Crystal & Space group & Functional & Result & experimental value \\
\hline
C$_{15}$H$_{15}$NO & P2$_1$ & r2SCAN+rVV10 & m$_h$* along b 9.2 mₑ; hole mass 13° off [101] 12 mₑ; hole mass 2° off [10$\bar{1}$] 22 mₑ & - \\
Fr2NiVS4 & Fddd & r2SCAN+rVV10 & a-axis hole mass m$_h$,a 1.8 mₑ; m$_h$* along b 7.5 mₑ; hole mass parallel to the c-axis 21 mₑ & - \\
Ca$_3$SbP & R3c & r2SCAN+rVV10 & hole effective mass m$_h$* in the (001) plane 1.8 mₑ; hole mass parallel to the c-axis 0.22 mₑ & - \\
GeS & P2$_1$2$_1$2$_1$ & r2SCAN meta-GGA & hole mass parallel to the c-axis 0.73 mₑ; m$_h$* along b 1.0 mₑ; a-axis hole mass m$_h$,a 1.5 mₑ & GeS (orthorhombic layered, Pnma): hole mass 2.44 m_e (along c, 77 K, ARPES), hole mass 1.59 m_e (along b, 77 K, ARPES) \\
Sr$_2$MgWO$_6$ & C2/m & r2SCAN meta-GGA & m$_h$* along b 1.6 mₑ; hole mass parallel to the c-axis 1.7 mₑ; m$_h$* normal to the bc plane 6.8 mₑ & - \\
C$_{10}$H$_{14}$Cl$_4$ & P2$_1$ & r2SCAN+rVV10 & a-axis hole mass m$_h$,a 15 mₑ; m$_h$* along b 45 mₑ & - \\
Aurivillius-phase SrBi$_2$Nb$_2$O$_9$ & Cmc2$_1$ & r2SCAN meta-GGA & m$_h$* along b 3.4 mₑ; a-axis hole mass m$_h$,a 3.7 mₑ; hole mass parallel to the c-axis 4.4 mₑ & - \\
YP5 & P21/m & r2SCAN meta-GGA & hole effective mass m$_h$* at 14° from [100] 0.55 mₑ; m$_h$* along b 0.72 mₑ; hole effective mass at 14 degrees from the direction perpendicular to the ab plane 1.5 mₑ & - \\
VSbO$_4$ & Pnna & r2SCAN meta-GGA & a-axis hole mass m$_h$,a 1.1 mₑ; m$_h$* along b 2.5 mₑ; hole mass parallel to the c-axis 3.8 mₑ & - \\
(AsCl$_3$)$_3$(Cl$_2$) & Cm & r2SCAN+rVV10 & a-axis hole mass m$_h$,a 2.1 mₑ; m$_h$* along b 4.1 mₑ; hole effective mass m$_h$* normal to the (001) plane 33 mₑ & - \\
C$_{12}$H$_{24}$HgI$_2$O$_6$ & C2/m & r2SCAN+rVV10 & valence-band hole effective mass at an angle of 10° to c 3.3 mₑ; effective mass of holes at 10° to the bc-plane normal 16 mₑ; m$_h$* along b 47 mₑ & - \\
CsRbAuI & R3m & r2SCAN+rVV10 & hole effective mass m$_h$* in the (001) plane 3.6 mₑ; hole mass parallel to the c-axis 19 mₑ & - \\